Simulation summary

crystal & symmetry & case & experiment & theory & remark & result \\
\hline
ordered Ge0.25Si0.75O2 & C2 & +1.6% strain applied along the [010] axis & - & HSE06@PBE & - & calculated band gap E_g 6.81 eV \\
La2LuO6Y & P3m1 & (0001) in-plane biaxial strain of -2.25% & - & PBE & doubtful & average electron effective mass 1.54 m_0 \\
AlN & - & +1% biaxial strain in (10-10), no Poisson relaxation & - & PBEsol & - & orientationally averaged effective hole mass (harmonic average) 0.635 m_0 \\
Pt2Ge & P63/mmc & - & - & PBE & - & mean atomic volume 15.9 Å3/atom \\
ordered Hf0.5Ti0.5S2 & P-3m1 & +2.4% strain applied along the [0001] axis & - & r²SCAN+rVV10 & - & mean atomic volume 21.3 Å3/atom \\
ordered Ge0.125Si0.875 & Cm & - & - & PBEsol & - & mean atomic volume 20.4 Å3/atom \\
H7Na5O18Se4 & P-1 & +2.4% biaxial strain in (010), no Poisson relaxation & - & PBEsol & - & E_strained − E_unstrained 2.041 meV atom⁻¹; average in-plane stress (tensile positive) 1.481 GPa \\
O2PbSn & P4mm & - & - & PBE0@PBE & - & calculated E_g^dir 3.023 eV \\
Bi2NiO6Si & R3 & - & - & PBEsol & - & E_f -1.53 eV/atom \\
lepidocrocite (FeHO2) & Cmcm & - & a = 3.08, b = 12.5, c = 3.87 Å (295 K, on the paper's own axes), density 4 g/cm³ (lepidocrocite (γ)) & r2SCAN & not the ground state; doubtful: the cell's symmetry or starting geometry may have kept it from a lower structure & cell length b 11.78 angstrom; density ρ 4.211 g/cm³; ⟨d_NN⟩ 1.599 angstrom \\
CuIn2LiTe4 & I-4 & (001) in-plane biaxial strain of +3% & - & PET-MAD-S 1.6 (machine-learned potential) & - & mean atomic volume 32.2 Å3/atom \\
NiCoPt2 & Cmmm & -1% biaxial strain in the (010) plane & - & MACE-MPA-0 (machine-learned potential) & - & E_strained − E_unstrained 2.384 meV atom⁻¹; average in-plane stress (tensile positive) -2.924 GPa \\
CoFeSi4 & R-3m & under uniaxial strain of +2.4% in the [1-100] direction, other dimensions fixed & - & PBEsol & - & electronic density of states near the Fermi level (within about 0.2 eV) 0.603 states/eV per atom; applied uniaxial stress (σ > 0 for tension) 6.088 GPa \\
Ge2S2SeTe & - & two-dimensional structure & - & revPBE & - & electronic density of states near the Fermi level (within about 0.2 eV) 0.302 states/eV per atom \\
ordered Ir2Ge0.5Si0.5 & R-3m & - & - & PET-OMat-S (machine-learned potential) & - & mean atomic volume 15.7 Å3/atom \\
ScCl3 & - & sheet, on the lattice of FeCl3 & - & LDA+U & - & IP 7.88 eV \\
ordered Mg0.5Cd0.5Te & P-4m2 & - & - & PBE & - & density ρ 4.604 g/cm³; ⟨d_NN⟩ 2.831 angstrom; unit cell dimension a 4.650 angstrom; c lattice constant 6.537 angstrom; shortest interatomic distance involving Cd 2.865 angstrom \\
TiO2 & Fd-3m & +1.5% biaxial strain in the (001) plane & - & GFN1-xTB (tight binding) & - & E_strained − E_unstrained 1.672 meV atom⁻¹; average in-plane stress (tensile positive) 0.844 GPa \\
cassiterite (O2Sn) & - & - & band gap 3.7 eV (n-type) & GW (G0W0 from PBE) & - & calculated band gap E_g 2.01 eV \\
Al2GaN4Y & P-42m & - & - & SevenNet-l3i5 (machine-learned potential) & - & bulk modulus 152 GPa \\
Ge2NbZr & Immm & - & - & PBE & - & mean atomic volume 18.1 Å3/atom \\
Pb2SeSnTe2 & Cm & (100) in-plane biaxial strain of -1.5% & - & r2SCAN & - & unit cell dimension a 23.67 angstrom; cell length b 4.427 angstrom; c lattice constant 7.769 angstrom; density ρ 7.468 g/cm³; ⟨d_NN⟩ 3.046 angstrom; min. Se–1NN distance 2.926 angstrom \\
AgO3Sc & Pm-3m & - & - & WC & doubtful & electronic density of states near the Fermi level (within about 0.2 eV) 0.243 states/eV per atom \\
SeSn & - & two-dimensional structure, strained +4.5% along both in-plane axes & - & HSE06 & doubtful: the k-points may have missed a band edge, or a crossing of bands & calculated band gap E_g 1.56 eV \\